DFT results

NaCuI2 (P3m1) by r²SCAN → magnetic moment 0.00 μB per atom
B3As2P (Imm2) by r²SCAN → mass per unit volume 4.55 g/cm³, decomposition energy ΔEd (compound minus competing phases) 28 meV atom⁻¹, atomisation energy per atom 4.82 eV atom⁻¹
Dy2O3 (No. 156) by r²SCAN → volume 13.5 Å^3/atom; vs measured: Dy2O3 (Ia-3): volume = 15.01 Å³/atom (diffraction)
SrPb2V2O8 (No. 166) by r²SCAN → formation energy per atom -2.41 eV atom⁻¹
vimsite (CaB2O2(OH)4) by r²SCAN → incompressibility 77 GPa
AlSbTeO6 (No. 149), (10-11) slab by r²SCAN+D4 → surface energy σ 0.90 J m⁻²
HgBe2Se3 (No. 9) by DD-r²SCANH with spin-orbit coupling → theoretical bandgap energy 2.77 eV
WO2 (No. 160) by r²SCAN+D4 → volume 11.5 Å^3/atom; vs measured: WO2 (P21/c): volume = 11.09 Å³/atom (diffraction)
Ge3Si37C40 (No. 8) by HSE → theoretical bandgap energy 2.92 eV
KTa(PO4)2 (C2/m), (11-2) surface by r²SCAN → surface energy σ 0.46 J m⁻²
CaRu2O6 (P-31m) by r²SCAN+rVV10 → maximum atomic magnetic moment μ_max 1.42 Bohr magnetons, saturation magnetization 0.00 T, E(lowest non-FM order) − E(FM) -162 meV per magnetic atom
Ni2TaSi (No. 194), (20-23) slab, spin polarization neglected by GGA-PBEsol → surface energy σ 2.82 J m⁻²